Computed values

Q: What does vdW-DF-cx give for V2Sn2S7Se (Cm) (spins ferromagnetic)?
A: The net spin moment is 0.1 μB/atom.

Task: estimate the LDA result for Li2NiAs2 (Cmcm).
Answer: heat of formation -0.4 eV/atom

Task: estimate the GGA-PBEsol result for Lu1 O3 Y1 (P6₃/mmc, no. 194).
Answer: density ρ 7.170 g cm⁻³, nearest-neighbor distance averaged over all atoms 2.173 Å, length of lattice vector a 3.637 Å, cell length c 12.61 Å and mean distance d_avg of the 5 nearest atoms from the Lu site 2.130 Å

Q: What does PBE+D3 give for Al1 Zn1 (P6̄m2, no. 187)?
A: The volume is 15 Å3/atom.

Q: What does GGA-PBEsol give for Al5 N6 Sc1 (R3, no. 146)?
A: The bulk modulus is 186 GPa.

Task: estimate the GGA-PBEsol result for ordered In₀.₄Al₀.₆As₀.₈Sb₀.₂ (R3m, no. 160).
Answer: density ρ 4.649 g cm⁻³, nearest-neighbor distance averaged over all atoms 2.530 Å, length of lattice vector a 4.196 Å, cell length c 51.44 Å and mean distance d_avg of the 4 nearest atoms from the In site 2.606 Å

Q: What does PET-OMat-S+D3(BJ) (machine-learned potential) give for Bi2 Hg1 O6 Ti1 (P4mm, no. 99) (under 6 GPa pressure)?
A: The volume is 14 Å3/atom.

Task: estimate the MACE-MPA-0 (machine-learned potential) result for ordered NiGe₀.₅Si₀.₅ (Pmm2, no. 25) (ε_[001] = +0.8%, uniaxial).
Answer: volume 12 Å3/atom

Task: estimate the GGA-PBE result for Rb3Cl2Br (P-6m2) (+2.4% uniaxial strain along [0001]).
Answer: strain-induced change in total energy 1.674 meV per atom and axial stress under uniaxial loading (tensile positive) 0.610 GPa

Q: What does revPBE give for N1 Na1 Sn1 (P6₃mc, no. 186)?
A: The volume is 18 Å3/atom.
As measured, N1 Na1 Sn1 (P63mc) has a volume of 17.44 Å³/atom (220 K, diffraction).

Task: estimate the EAM (force field) result for PdPt2 (P-3m1) (on the lattice of PdNi2).
Answer: softest optical mode frequency at q = 0 (negative if unstable) 73.48 cm⁻¹

Q: What does GGA-PBE give for Pt1 Sb3 Sc5 (P6₃/mcm, no. 193) (+3% (0001) biaxial strain)?
A: The volume is 23 Å3/atom.

Q: What does GGA-PBEsol give for ZrAl (P4/mmm) (remark: without LO-TO splitting)?
A: The highest-frequency Γ mode without LO–TO splitting is 285 cm⁻¹.

Q: What does PET-OMat-S (machine-learned potential) give for CdZnO2 (Pmc21) (+0.75% biaxial strain in the (010) plane)?
A: The strain-induced change in total energy is 0.568 meV per atom and the mean in-plane stress (negative in compression) is 0.861 GPa.

Q: What does HSE06@PBE give for ordered Hf₀.₅Zr₀.₅O₂ (Pc, no. 7) (+1% (010) biaxial strain)?
A: The calculated bandgap energy is 5.8 eV.

Q: What does Tersoff (force field) give for ordered Ge₀.₉Si₀.₁ (I4̄m2, no. 119)?
A: The elastic tensor component C44 is 67.31 GPa.

Task: estimate the MS2 result for inverse perovskite Sc₃InN (-0.5% (001) biaxial strain).
Answer: electronic DOS in a window of about ±0.2 eV centered on the Fermi energy 0.487 states/eV per atom

Q: What does PET-OMat-S (machine-learned potential) give for Zr2Ti2VN5 (R3m) (+3% shear strain between [11-20] and [0001])?
A: The strain-induced change in total energy is 4.881 meV per atom and the τ is 5.008 GPa.

Task: estimate the BLYP result for cubic lanthanum oxyfluoride (F4̄3m, no. 216).
Answer: heat of formation -4.1 eV/atom
As measured, LaOF (R-3m) has a formation enthalpy of -1211 kJ/mol (powder, 298 K, oxide melt drop solution calorimetry).

Task: estimate the MACE-MPA-0 (machine-learned potential) result for Ta2RuFe (P4/mmm) (remark: without LO-TO splitting).
Answer: highest-frequency Γ mode without LO–TO splitting 174 cm⁻¹

Task: estimate the PW91 result for B1 Si2 Ta6 (P6̄2m, no. 189).
Answer: electronic DOS in a window of about ±0.2 eV centered on the Fermi energy 1.004 states/eV per atom

Task: estimate the RPBE result for SnGe (F-43m) (+3% biaxial strain in the (001) plane, other dimensions held) (remark: without LO-TO splitting).
Answer: highest-frequency Γ mode without LO–TO splitting 196 cm⁻¹

Task: estimate the WC result for C1 N1 Nb1 W1 (P3m1, no. 156) (+1.2% (0001) biaxial strain).
Answer: electronic DOS in a window of about ±0.4 eV centered on the Fermi energy 0.404 states/eV per atom

Q: What does vdW-DF give for yttrium orthoaluminate (R3m, no. 160)?
A: The harmonic mean of the directional hole effective masses is 2.124 m0.

Q: What does r²SCAN give for safflorite (cobalt diarsenide) (Pnnm, no. 58)?
A: The electronic DOS in a window of about ±0.2 eV centered on the Fermi energy is 0.271 states/eV per atom.

Task: estimate the HSE06@PBE result for ordered In₀.₆₂₅Ga₀.₃₇₅Se (P3m1, no. 156).
Answer: calculated lowest direct bandgap 1.016 eV

Task: estimate the EAM (force field) result for Pt3 W1 (I4/mmm, no. 139) (-0.75% (001) biaxial strain).
Answer: volume 16 Å3/atom

Q: What does EAM (force field) give for Co1 Cu6 Ni2 Pt3 (Pmm2, no. 25)?
A: The softest optical mode frequency at q = 0 (negative if unstable) is 44.94 cm⁻¹.

Task: estimate the revPBE result for Hf1 O6 Pb2 Sn1 (P4/mmm, no. 123).
Answer: harmonic mean of the directional hole effective masses 1.742 m0

Q: What does PET-MAD-S 1.6 (machine-learned potential) give for H6 Sr2 Zn1 (I4/mmm, no. 139)?
A: The elastic tensor component C44 is 33.58 GPa, the Hill-averaged Poisson ratio is 0.231, the polycrystalline P-wave velocity is 4.445 km s⁻¹, the S-wave velocity of the polycrystalline material is 2.630 km s⁻¹ and the ΘD (elastic) is 380.9 K.

Q: What does CHGNet 0.3.0+D3(BJ) (machine-learned potential) give for ordered Cd₀.₈₇₅Hg₀.₁₂₅S (Cm, no. 8) (+1% (010) biaxial strain)?
A: The volume is 26 Å3/atom.

Q: What does GGA-PBEsol give for In1 Li3 (Fm3̄m, no. 225)?
A: The bulk modulus is 27 GPa.